First-principles data

compound & symmetry & case & lab value & theory & remark & valence band maximum below the vacuum level [eV] \\
\hline
rhombohedral cadmium metastannate & - & (0001) surface, 10.0 Å film & - & GGA-PBEsol & - & 6.46 \\
AlAs₂B & R3m & (112̄0) surface, 13.0 Å film & - & r²SCAN & - & 4.99 \\
W2Se3S & Cm & sheet, 1 layer & - & PBE+D3(BJ) & doubtful & 5.03 \\
Pb2SSe & R-3m & (11-20) surface, 4.2 Å film & - & PBE+rVV10L & - & 4.78 \\
ordered SnS₁.₇₅Se₀.₂₅ & Pm & 2D sheet, 2 layers & - & HSE06 & doubtful & 7.18 \\
B1 barium sulfide & - & (110) surface, 20.2 Å film & BaS (cubic, Fm-3m): ionisation energy = 4.9 eV (298 K, photoelectric threshold) & GGA-PBE & - & 3.80 \\
ZB gallium arsenide & - & (110) surface, 8.0 Å film & ionisation energy = 5.56 eV ((110) face) & HSE06@PBE & - & 5.31 \\
zirconium germanate (ZrGeO₄) & I4̄m2 & (100) surface, 7.7 Å film & - & r2SCAN+rVV10 & - & 6.94 \\
yttrium niobate (YNbO₄) & P2/c & (010) surface, 10.8 Å film & - & GGA-PBEsol & - & 7.06 \\
BrMg₂P & R3m & (112̄0) surface, 4.2 Å film & - & GGA-PBE & - & 5.32 \\
monoclinic AlNbO4 & C2/m & (100) surface, 11.6 Å film & - & HSE06@PBE & - & 8.95 \\
α-SnO & P4/nmm & sheet, 3 layers & SnO (P4/nmm): ionisation energy = 4.65 eV (film, p-type, measured in air, photoelectron spectroscopy in air) & vdW-DF-cx & - & 4.45 \\
tantalum pentoxide (Ta₂O₅) & Cmmm & (010) surface, 19.5 Å film & - & revPBE & - & 5.45 \\
Cl₃HRb₄ & P4/mmm & (110) surface, 12.9 Å film & - & HSE06@PBE & - & 4.66 \\
SSb₂SeTe & P2₁/m & (010) surface, 8.1 Å film & - & r²SCAN & - & 5.16 \\
Al₂CTe & R3m & (112̄0) surface, 3.6 Å film & - & GGA-PBE & - & 4.98 \\
PbCd4S5 & C2/m & (010) surface, 3.9 Å film & - & GGA-PBEsol & - & 5.53 \\
In2GaAs3 & P3m1 & (11-20) surface, 10.7 Å film & - & HSEsol & - & 5.36 \\
GaN & - & (10-10) film, about 8 Å thick, with Sc for the outermost Ga & - & GGA-PBEsol & - & 3.67 \\
wurtzite cadmium sulfide & - & (101̄0) surface, 3.6 Å film & CdS (P63mc): ionisation energy = 7.21 eV & HSE06@PBE & - & 6.44 \\
SnHfO4 & Cmmm & (100) surface, 13.5 Å film & - & LAK & - & 7.78 \\
ordered In₀.₅Ga₀.₅S₀.₅Se₀.₅ & R3m & 2D sheet, 2 layers & - & r2SCAN+rVV10 & doubtful & 5.93 \\
alpha-molybdenum ditelluride & - & 2D sheet, 1 layer & MoTe2 (P63/mmc): ionisation energy = 4.9 eV ((0001) face, photoemission) & r2SCAN+rVV10 & - & 5.08 \\
hexagonal zinc telluride & P6₃mc & (112̄0) surface, 4.4 Å film & ZnTe (cubic): ionisation energy = 5.76 eV (298 K, photoelectric threshold) & GGA-PBEsol & - & 5.67 \\